Within DFT (r2SCAN), HgZnSe2 [Pmc21] (remark: without LO-TO splitting) is found to have a top zone-centre optical mode of 215 1/cm.
LiCa₂NTe [P4/mmm] was studied in PET-MAD-S 1.6+D3(BJ) (machine-learned potential), where its compression modulus equals 58 GPa.
Within DFT (r2SCAN), Ta3Cr [P4/mmm] (on the lattice of Ta3W) (remark: doubtful: the cells may be in different spin or electronic states, so their differences needn't come from the stated change) is found to have a magnetic moment of 0.40 Bohr magnetons per atom.
As measured, BCl (P42/nmc) at ambient pressure has a highest zone-centre phonon of 1302 cm⁻¹ (Raman and infrared spectroscopy). Within DFT (LDA), BCl [P4₂/nmc] (at a pressure of 2 GPa) (remark: without LO-TO splitting) is found to have a top zone-centre optical mode of 1396 1/cm.
Within DFT (r2SCAN), Al₂LaPtGa [I4mm] is found to have an e-ph resistivity at 300 K (I ∥ ab) of 23.44 μΩ cm, a 300 K lattice-scattering resistivity along c of 41.75 μΩ cm, an electron-phonon coupling strength λ of 0.514 and an electron MFP at 300 K of 6.700 nm.
Within PET-MAD-S 1.6 (machine-learned potential), Mg₅Se₂Te₃ [R3m] is found to have an atomic volume of 30.6 Å3/atom.
Within DFT (PBEsol), Na₂SrGeCl₆ [R3] is found to have a compression modulus of 26 GPa.
Within DFT (r2SCAN), Sc₃Ru₂Ni [P4/mmm] is found to have a c-axis resistivity–mean free path product of 14.37 10⁻¹⁶ Ω m².